According to HSE06 hybrid DFT, LiCrTeSe (space group R3m) has a computed minimum direct band gap of 1.81 eV.
At the r²SCAN+rVV10 level, CdK6Te4 (space group #186) shows a magnetization M of 0.00 μB/atom.
In experiments on NaNO3 (R-3c), the volume is 12.48 Å³/atom (293 K, diffraction). According to r2SCAN meta-GGA, sodium nitrate (NaNO3) (space group #190) has a volume per atom of 13.1 A^3/atom.
At the r2SCAN meta-GGA level, CsPb2Ta3O10 (space group Amm2) (remark: or more) shows a heaviest principal electron mass of 50 m_e and an effective hole mass m_h* along the direction of largest mass of 50 m_e.
According to r2SCAN meta-GGA, Mo7V5P4 (space group #5) has an rms Fermi velocity of 2.28 10⁵ m/s.
When LaSF (P4/nmm) is measured, the volume is 19.09 Å³/atom (diffraction). At the r2SCAN meta-GGA level, lanthanum fluorosulfide (LaSF) (space group #129) shows a volume per atom of 19.1 A^3/atom.
According to HSE06+D3, titanium diselenide (TiSe2) (space group #194) has a formation enthalpy of -1.14 eV atom⁻¹.
At the Boltzmann equation in r²SCAN level, post-perovskite NaZnF3 (space group Cmcm) (temperature: 300) shows a mean κ_lat at room temperature obtained by solving the phonon Boltzmann equation with r2SCAN force constants of 2.80 W/mK.
According to linear response in PBEsol, IrKAs (space group #129) has a λ_ep of 0.44.
According to AMSET (r²SCAN's bands fitted to HSE06's, with spin-orbit coupling), Ga2GeI2 (space group #119) (temperature: 300, bands: hse06, carriers: holes, doping: 19) has a S (AMSET, p = 10¹⁹ cm⁻³, T = 300 K) of 296 μV K⁻¹.
According to r2SCAN meta-GGA, Ru2Al3 (space group I4/mmm) has a lowest plasma energy E_p over electric-field directions of 3.05 eV, a solar absorptivity of a planar surface of 53 %, a quasi-static Q_LSPR (−ε_1/ε_2) at 800 nm of 0.00, a 800 nm reflectivity of 34 % and a visible light transmission (VLT) at 10 nm film thickness of 32 %.
In experiments on VZrSi (P4/nmm), the volume is 16.41 Å³/atom (diffraction). According to r2SCAN meta-GGA, VZrSi (space group #129) has a volume per atom of 16.3 A^3/atom.
At the r²SCAN+rVV10 level, BeN3Cl (space group #12) shows a min. optical phonon freq. of 67 1/cm, a top of the phonon spectrum at Γ with the LO–TO correction applied of 2423 1/cm, a total width Δω of the hyperbolic spectral ranges of 415 1/cm and a lowest IR-active phonon frequency of 342 1/cm.
At the r²SCAN+rVV10, at 0 K, by one route level, guyanaite (chromium oxyhydroxide) (space group #31) shows a spontaneous polarization P_s of 16.4 μC cm⁻².
According to r2SCAN meta-GGA, RhVGe (space group #62) has a volume per atom of 14.6 A^3/atom.
At the r²SCAN+rVV10 level, Th2COCl2 (space group #115) shows a crystal density of 7.96 g cm⁻³, a formation energy ΔE_cp relative to the most competing phases of -49 meV per atom and a cohesive energy (E_coh) of 6.75 eV atom⁻¹.
According to r2SCAN meta-GGA, LaPbKSe3 (space group #63) (remark: or more) has a heaviest principal electron mass of 50 m_e and an effective hole mass m_h* along the direction of largest mass of 50 m_e.
According to DFT (PBE), HfCsS2 (space group #166) (wavelength: 633, thickness: 10) has a lowest plasma energy E_p over electric-field directions of 1.09 eV, a 633 nm reflectivity of 16 %, a quasi-static Q_LSPR (−ε_1/ε_2) at 633 nm of 0.00, a CIE L* of 39, a CIELAB red–green component of 23 and a b* of -26.
According to DFT (PBE), V2AlGaO8 (space group #8) has a computed minimum direct band gap of 2.20 eV.
At the a learned potential, on a structure that the potential relaxed and DFT didn't level, TcLaSiH (space group #129) shows a MLIP-relaxed volume (no DFT relaxation) of 16.86 A^3/atom, an energy of formation ΔE_f from a machine-learned interatomic potential at the geometry optimized with that potential rather than DFT of -0.599 eV atom⁻¹ and a ΔE_MLIP vs. competing phases (MLIP-relaxed, not DFT-relaxed) of 37 meV per atom.
At the PBEsol with the coupling to phonons level, L21 InZrAu2 shows an electronic specific heat coefficient γ of 4.47 mJ/(mol K²).
According to r2SCAN meta-GGA, Hg3(BO3)2 (space group R-3c) has a computed Kane parameter E_p for the transition across the lowest direct bandgap of 0.00 eV.
Experimentally, PtSe2 (P-3m1) has a volume of 20.18 Å³/atom (diffraction). According to r²SCAN+rVV10, 1T-PtSe2 (space group P-3m1) has a volume per atom of 21.2 A^3/atom.
According to Boltzmann transport with scattering in proportion to the density of states (r²SCAN's bands fitted to HSE06's, with spin-orbit coupling), Cu3Na2KAs2 (space group #166) (temperature: 600, bands: hse06, doping: 20) has a thermoelectric power for 10²⁰ electrons/cm³ at 600 K assuming a relaxation time inversely proportional to the density of states of -185 μV K⁻¹ and a Seebeck coefficient at 600 K and a hole concentration of 10²⁰ cm⁻³ (scattering rate proportional to the DOS) of 87 μV K⁻¹.